Computed values

## BaCaIr2Ge6 [Amm2]
DFT-r2SCAN results
frequency of the lowest Γ-point optical mode (negative values denote imaginary frequencies): 77.10 cm-1

## Ir2CuGa [Fm-3m], on the lattice of Ir2CuAl
DFT-PBEsol results
remark: without LO-TO splitting
highest optical phonon frequency at Γ: 235 cm-1

## h-boron nitride, under biaxial strain of -1.2% in the (0001) plane
rev-vdW-DF2 results
remark: without LO-TO splitting
highest optical phonon frequency at Γ: 1413 cm-1
lab value: unstrained BN (hexagonal, AA' stacking, P63/mmc): highest zone-centre phonon 1366 cm⁻¹ (Raman spectroscopy)

## V5Ga [P2/m, no. 10]
DFT-HSE06 results
calculated bandgap: 0.00 eV

## BaRu2BP [I4mm, no. 107]
SevenNet-l3i5 (machine-learned potential) results
compression modulus: 90 GPa

## NbTa2Mo3 [Amm2, no. 38]
DFT (LDA) results
average DOS within approximately ±0.2 eV of the Fermi level: 0.609 states/eV per atom

## ScVO4 [I41/amd], on the lattice of DyVO4
HSE03 results
calculated direct gap E_g,dir: 3.798 eV
lab value: unstrained ScVO4 (I41/amd): optical gap 3.49 eV (77 K, lowest band of the luminescence excitation spectrum)

## MgYAl [P63/mmc, no. 194]
DFT-PBEsol results
E_f: -0.29 eV atom⁻¹

## PtO [P42/mmc]
DFT-PBEsol results
average DOS within approximately ±0.4 eV of the Fermi level: 0.286 states/eV per atom
G_VRH: 40.34 GPa
VRH Young's modulus: 113.9 GPa
elastic constant C11: 268.3 GPa
elastic constant C12: 149.2 GPa
elastic constant C13: 200.8 GPa

## AlCd [P-6m2], 3 + 3 superlattice
DFT-HSE06 results
remark: doubtful: differences from other cells or methods may come from unequal k-meshes, smearings or other settings
average DOS within approximately ±0.4 eV of the Fermi level: 0.306 states/eV per atom

## Ta2AlCo5 [C222, no. 21]
DFT-r2SCAN results
cell volume per atom: 12.6 A^3/atom

## BaScSiF [P4/nmm, no. 129]
DFT-HSE06 results
elastic constant C33: 50.96 GPa
elastic constant C44: 20.90 GPa
Poisson's ratio from the Hill-averaged bulk and shear moduli: 0.263
longitudinal acoustic velocity (polycrystalline average): 4.485 km/s
transverse elastic wave velocity in the polycrystal: 2.542 km/s
elastic-constant Debye temperature T_D: 287.1 K

## calcium indate [Fd-3m, no. 227]
LAK results
remark: doubtful
m_h* (harmonic average over directions): 1.814 m0

## Ti2In [Cmcm, no. 63]
DFT-HSE06 results
average DOS within approximately ±0.2 eV of the Fermi level: 0.508 states/eV per atom

## Ba2SrLa4O9 [R3, no. 146]
BEEF-vdW results
E_f: -3.18 eV atom⁻¹

## Zr2Te [P63/mmc, no. 194]
PET-OMat-S (machine-learned potential) results
frequency of the lowest Γ-point optical mode (negative values denote imaginary frequencies): 70.63 cm-1

## Sr2Zn4InGaGe2 [Amm2, no. 38]
DFT-HSE06 results
E_f: -0.38 eV atom⁻¹

## Ca4Sc4Ga2O13 [I-42m]
DFT-PBEsol results
remark: doubtful
m_h* (harmonic average over directions): 5.748 m0

## TiW2RuN4 [P-3m1, no. 164]
DFT (LDA) results
average DOS within approximately ±0.2 eV of the Fermi level: 0.628 states/eV per atom

## BeCd2STe2 [Cm, no. 8]
PET-OMAD-S (machine-learned potential) results
cell volume per atom: 26.4 A^3/atom

## 3R-tungsten disulfide [R3m, no. 160], under an applied pressure of 1.5 GPa
rev-vdW-DF2 results
remark: without LO-TO splitting
highest optical phonon frequency at Γ: 428 cm-1
lab value: WS2 (P63/mmc): highest zone-centre phonon 438 cm⁻¹ (at 300 K, by infrared reflectance, on a pressed pellet)

## CdSiPBi [I212121], +1.2% uniaxial strain along [010]
PET-OMat-S (machine-learned potential) results
frequency of the lowest Γ-point optical mode (negative values denote imaginary frequencies): 30.13 cm-1

## Au6Ag [P4/mmm]
DFT-PBEsol results
cell volume per atom: 18.3 A^3/atom

## SrCaS2 [R-3m]
DFT-PBEsol results
cell volume per atom: 24.5 A^3/atom